According to PBE+D3(BJ), In3GaTe2Se2 (space group P3m1) has an a-axis length of 4.123 Å and a c-axis length of 17.02 Å.
According to optB88-vdW, a (10-10)-oriented zinc(II) oxide surface (8.5 Å thick film) has an electron affinity of 4.59 eV. Measurements on it find an electron affinity of 4.6 eV ((10-10) face).
At the LDA level, WMoS2Se2 (space group Pm, No. 6) shows a me* of 0.61 m_0.
At the revPBE level, a (110)-oriented slab of PtCdPb (with a thickness of about 9 Å) shows an electronic density of states near the Fermi level (within about 0.2 eV) of 0.463 states/eV per atom.
At the HSE03 level, a (11-20)-oriented TiSiC2 surface (space group P3m1, No. 156) (6.5 Å thick film) shows an electron affinity of 3.08 eV.
At the PBEsol level, a (101) film of Th2Ag (about 9 Å thick) shows an electronic density of states near the Fermi level (within about 0.2 eV) of 1.359 states/eV per atom.
At the LDA level, TaMoC2 (space group P-6m2, No. 187) shows an electronic density of states near the Fermi level (within about 0.4 eV) of 0.518 states/eV per atom.
According to PBE, a (010)-oriented GeSi4C surface (space group Cm, No. 8) (5.4 Å thick film) has an electron affinity of 4.94 eV.
According to LDA, a (101)-oriented CoNiSi4 surface (space group P4/mmm, No. 123) (12.4 Å thick film) has a work function of 5.05 eV.
According to LDA, Si substituting for N (site 1 of 2) in Ga5N2P2As (space group Cm) (1 in 6) has an electronic density of states near the Fermi level (within about 0.4 eV) of 0.110 states/eV per atom.
At the HSE06 level, a neutral La-on-Sr antisite in Sr2LaRuO6 (space group R-3) (30-atom cell) (remark: not the ground state) shows a total spin moment per cell of 8 μ_B and a largest local magnetic moment (spin contribution) of 2.121 μ_B.
According to HSE06@PBE, a (100)-oriented alpha-cristobalite-like carbon dioxide surface (space group P4_12_12, No. 92) (8.2 Å thick film) has an electron affinity of 3.47 eV.
According to MACE-MPA-0 (machine-learned potential), wurtzite GaP (space group P63mc) has an E_f of -0.42 eV per atom. As measured, GaP (F-43m) has a formation enthalpy of -103 kJ/mol (from red phosphorus, at 298 K, by solution calorimetry in liquid tin).
According to r²SCAN, the (10-10) surface of C14 HfAl2 (space group P63/mmc) (9.0 Å film) has an electronic density of states near the Fermi level (within about 0.2 eV) of 0.425 states/eV per atom.
According to r2SCAN+rVV10, the O_N defect (next to 1 In and 5 Sc) in Sc3InN4 (space group P4/mmm, No. 123) (1 out of 16) has a computed largest gap near EF of 0.725 eV and a computed energy gap between occupied and unoccupied states of 0.000 eV.
At the PBE level, Ga4SbP3 (space group P-43m, No. 215) shows an a-axis length of 5.685 Å.
According to PBE+D3(BJ), the Cd_Hg defect (1-fold site) in Hg2Ga2Se3Te (space group P3m1, No. 156) (12.5% Cd-doped) has an a-axis length of 3.754 Å, a c-axis length of 16.96 Å, an average distance from the dopant atom to the nearest neighboring atom of 2.566 Å and a lattice volume change on a per-atom basis of -0.099 %.
At the r²SCAN level, a (100)-oriented GaAl4Sb5 surface (space group Imm2, No. 44) (4.3 Å thick film) shows an electron affinity of 3.66 eV.
According to HSE06@PBE, the (110) surface of pyrite-type ZnSe2 (space group Pa-3) (9.0 Å film) has an ionisation energy of 5.80 eV.
At the SevenNet-0 (machine-learned potential) level, PdSeS (space group P213) (remark: doubtful: the cell and its end members may not have kept one structure) shows a PdSe2–PdS2 mixing energy (Pa-3 endmembers as reference) of 4.523 meV/atom.
At the PBE level, a (001)-oriented theta-CuGa2 surface (5.8 Å thick film) shows a computed band gap Eg of 0.00 eV.
At the LDA level, the Pb_Bi defect in β-bismuth tetratitanate (1 out of 4) (remark: doubtful) shows a total spin moment per cell of 0.333 μ_B and a largest local magnetic moment (spin contribution) of 0.065 μ_B.
At the PBE level, the Li_i[0] defect in Mg4CdS5 (space group Cm, No. 8) (30-atom host supercell) (remark: doubtful: the moment doesn't fit the electron count, so bands are partly filled on this k-mesh) shows a total spin moment per cell of 0.556 μ_B and a largest local magnetic moment (spin contribution) of 0.030 μ_B.
According to PET-MAD-S 1.6 (machine-learned potential), a (100)-oriented alpha-cristobalite silicon dioxide surface (space group P4_12_12, No. 92) (7.6 Å thick film) has an E_surf of 0.62 J m-2. Measurements on SiO2 (amorphous, fused silica) find a mean surface energy of 0.3 J/m² (approximate, solid-vapour).